1. PtFe in Pm-3m: DFT-PBE (remark: not the ground state) formation energy from the elements -0.06 eV/atom; vs expt.: PtFe (P4/mmm): formation enthalpy = -46 kJ/mol (high-temperature direct synthesis calorimetry)